{"compound": "zincblende magnesium monosulfide", "method": "DFT (PBEsol)", "shear modulus (Hill average) [GPa]": 18.20, "Young's modulus (Hill average) [GPa]": 49.42, "elastic constant C11 [GPa]": 70.76, "elastic constant C12 [GPa]": 51.51, "elastic constant C44 [GPa]": 27.85}
{"compound": "calcium magnesium sulfide CaMgS₂", "space_group": "P4/mmm", "method": "DFT (PBEsol)", "density [g/cm³]": 2.653, "mean distance to the nearest neighbour [Å]": 2.719, "mean distance from Ca to its 6 nearest neighbours [Å]": 2.719, "mean distance from Mg to its 6 nearest neighbours [Å]": 2.719}
{"compound": "niobium monoarsenide (NbAs)", "space_group": "I4₁md", "system": "under 10 GPa", "method": "PET-OMAD-S (machine-learned potential)", "remark": "without LO-TO splitting", "highest zone-center phonon [cm⁻¹]": 306, "experiment": "NbAs (body-centred tetragonal, non-centrosymmetric (C4v), I41md) at ambient pressure: highest zone-centre phonon = 275 cm⁻¹ (single crystal, 300 K, Raman spectroscopy)"}
{"compound": "Ge3Si", "space_group": "P-4m2", "method": "PET-OMAD-S (machine-learned potential)", "formation energy [eV per atom]": 0.01}
{"compound": "rubidium lutetium sulfide RbLuS₂", "space_group": "R3̄m", "system": "at the lattice parameters of KLuS₂", "method": "DFT (PBEsol)", "electron effective mass [electron masses]": 0.45}
{"compound": "Ga2PSb", "space_group": "P-4m2", "method": "revTPSS", "volume [Å³ per atom]": 24.2}
{"compound": "Ca2PBr", "space_group": "R-3m", "method": "HSE06@PBE", "calculated smallest direct gap [eV]": 2.718}
{"compound": "PtCu₂ intermetallic", "space_group": "I4/mmm", "method": "DFT (PBEsol)", "density of states within about 0.2 eV of the Fermi level [states/eV per atom]": 0.371, "mean Fermi velocity [10⁵ m/s]": 7.835, "Drude plasma energy (mean over directions) [eV]": 7.082, "Drude plasma energy (in the basal plane) [eV]": 7.329, "Drude plasma energy (along c) [eV]": 6.562, "resistivity times mean free path, ρλ (mean over directions) [10⁻¹⁶ Ω m²]": 8.072}